Compound, Space group, Theory, Remark, Result, lab value
Rb3Be2PaO6, P-3m1, HSE06 hybrid DFT, -, computed smallest direct gap 4.25 eV; computed band gap including spin-orbit coupling 4.26 eV; computed Eg^dir (with SOC) 4.26 eV, -
NbNi14Si, P4/mmm, r2SCAN meta-GGA, -, average Bader charge of Nb 1.23 e; average Bader charge of Ni -0.12 e; average Bader charge of Si 0.39 e, -
ordered BiOBr0.5Cl0.5, P4mm, r2SCAN+rVV10, -, electron effective mass in the ab plane 0.29 m0; me* along c 0.85 m0, -
Ta4AlC3, P63/mmc, r2SCAN meta-GGA, -, R at λ = 450 nm 54 %; R at λ = 550 nm 59 %; R at λ = 633 nm 56 %; R at λ = 650 nm 56 %, -
CoRhIr2, C2/m, r2SCAN meta-GGA, -, B0 300 GPa, -
RbLiMgPo2, I-4m2, r2SCAN+rVV10, -, electric field gradient Vzz at Po -23.2 ×10²¹ V/m²; ηQ(Po) 0.55, -
RbAgCaCl4, P21/m, r2SCAN+rVV10, -, "b-axis hole mass mh,b 1.1 m0; hole mass along the a-axis 13 m0", -
CaMnF6, C2/m, r2SCAN+U, -, minimum Mn–F interatomic distance 1.81 angstrom; minimum Ca–F interatomic distance 2.25 angstrom, -
ordered Ba1.5Ca1.5CrN4, P212121, r2SCAN meta-GGA, -, hydrostatic pressure coefficient of the energy gap 17.1 meV/GPa; computed band gap volume deformation potential -1.24 eV; computed rate of change of the minimum vertical gap with the natural logarithm of volume -1.25 eV; modulus of hydrostatic compression 73.0 GPa, -
ordered Cs0.5Li0.5PbBr3, R3, r2SCAN+rVV10, -, Cs 5p electron count per atom (filled states) 6.0; centre of gravity of the occupied Cs 5p states with respect to the top of the valence band -7.34 eV; Pb 6s electron count per atom (filled states) 2.0; centre of gravity of the occupied Pb 6s states with respect to the top of the valence band -6.72 eV; Pb 6p electron count per atom (filled states) 1.4; Br 4p electron count per atom (filled states) 5.5, -
Cu2HgSnTe2S2, Fmm2, r2SCAN+rVV10, -, Drude plasma energy ħΩ_p 0.59 eV; rms band velocity at the Fermi level 3.00 ×10⁵ m/s; ρ0 × λ 488 ×10⁻¹⁶ Ω m²; lowest free-carrier plasma energy 0.49 eV; largest principal value of ωp 0.67 eV; resistivity × MFP along the best axis 343 ×10⁻¹⁶ Ω m², -
Zr4AgZn, P4/mmm, r2SCAN meta-GGA, -, R at λ = 450 nm 60 %; R at λ = 550 nm 55 %; R at λ = 633 nm 57 %; R at λ = 650 nm 58 %, -
Cs2KCdF6, Fm-3m, r2SCAN meta-GGA, -, minimum Cd–F interatomic distance 2.13 angstrom; minimum K–F interatomic distance 2.51 angstrom; minimum Cs–F interatomic distance 3.29 angstrom, -
Pt2CuZn6, C2/m, r2SCAN meta-GGA, -, R at λ = 450 nm 57 %; R at λ = 550 nm 63 %; R at λ = 633 nm 66 %; R at λ = 650 nm 67 %, -
PbCoF4, I41/a, r2SCAN+U, -, hole effective mass in the ab plane 2.4 m0; hole mass parallel to the c-axis 8.6 m0, -
K2(N3)Br, P4/mbm, r2SCAN meta-GGA, -, avg. Bader vol. (K) 21.0 Å^3; avg. Bader vol. (N) 14.3 Å^3; avg. Bader vol. (Br) 43.5 Å^3, -
Nb2MoTe6, C2/m, r2SCAN+rVV10, "metallic, and in good metals electrons carry most of the heat", "bulk-to-shear modulus ratio 1.78; P-wave velocity VP 3.05 km/s; transverse sound velocity 1.73 km/s; Debye velocity 1.92 km/s; Debye temperature 191 K; κL,min 0.40 W/m·K", -
BaPt2Sn2, P21/m, r2SCAN meta-GGA, -, minimum Pt–Sn interatomic distance 2.71 angstrom; minimum Ba–Pt interatomic distance 3.20 angstrom, -
NaAuP, C2/m, r2SCAN meta-GGA, -, N(EF) 0.052 per eV per atom, -
MgTe, F-43m, GW (G0W0@r2SCAN), -, computed bandgap 4.2 eV, band gap = 3.5 eV (quoted in the Experimental column of Table 1)
MgAuZn, P-62m, r2SCAN meta-GGA, "metallic, and in good metals electrons carry most of the heat", "bulk-to-shear modulus ratio 4.03; P-wave velocity VP 3.66 km/s; transverse sound velocity 1.58 km/s; Debye velocity 1.79 km/s; Debye temperature 204 K; κL,min 0.56 W/m·K", -
MgPd14Sn, P4/mmm, r2SCAN meta-GGA, -, unscreened Drude ħω_p 4.40 eV; minimum unscreened plasma energy over polarizations 3.91 eV; −ε′/ε″ (633 nm) 0.67; solar energy absorption of an opaque layer 30 %; luminous transmittance T_lum for a 10 nm thin film 25 %; width of the photon-energy range with hyperbolic dispersion 0.00 eV, -
ordered Sr0.5Ca0.5CuSb, P-3m1, r2SCAN meta-GGA, -, modulus of elasticity in shear 38.8 GPa; elastic modulus (E) 94.5 GPa; Poisson's ratio (μ) 0.22; density ρ 5.59 g/cm^3; modulus of hydrostatic compression 52.3 GPa; AU 0.49, -
Y4SiTe2S, P2/m, r2SCAN+rVV10, -, volume per atom 26 A^3/atom, -
Rb2VBr4Cl2, I4/mmm, r2SCAN+U+rVV10, -, minimum V–Cl interatomic distance 2.26 angstrom; minimum V–Br interatomic distance 2.52 angstrom; minimum Rb–Br interatomic distance 3.56 angstrom, -
Sc4SbS2, Cmcm, r2SCAN meta-GGA, -, S 3p electron count per atom (filled states) 4.7; barycentre of the filled part of the S 3p band referenced to the Fermi energy -5.59 eV, -
NiBrCl2, P-1, HSE06 hybrid DFT, -, computed smallest direct gap 2.31 eV, -
SrMgSn, P63mc, r2SCAN meta-GGA, -, electric field gradient Vzz at Sr 0.29 ×10²¹ V/m²; ηQ(Sr) 0.00; abs(CQ) for Sr 2.11 MHz; frequency of the uppermost Sr NQR line 0.351 MHz; electric field gradient Vzz at Mg 1.85 ×10²¹ V/m²; ηQ(Mg) 0.00, -
KAlVF6, Imma, r2SCAN+U, -, avg. Bader vol. (K) 23.1 Å^3; avg. Bader vol. (Al) 2.9 Å^3; avg. Bader vol. (V) 10.5 Å^3; avg. Bader vol. (F) 14.7 Å^3, -
HfZnGa6, P4/mmm, r2SCAN meta-GGA, -, Ga 4p electron count per atom (filled states) 2.1; barycentre of the filled part of the Ga 4p band referenced to the Fermi energy -4.16 eV, -
Sc5CAs2, Pbam, r2SCAN meta-GGA, -, volume per atom 18 A^3/atom, -
Cs2Ho2PaS6, C2/m, r2SCAN+rVV10, -, volume per atom 31 A^3/atom, -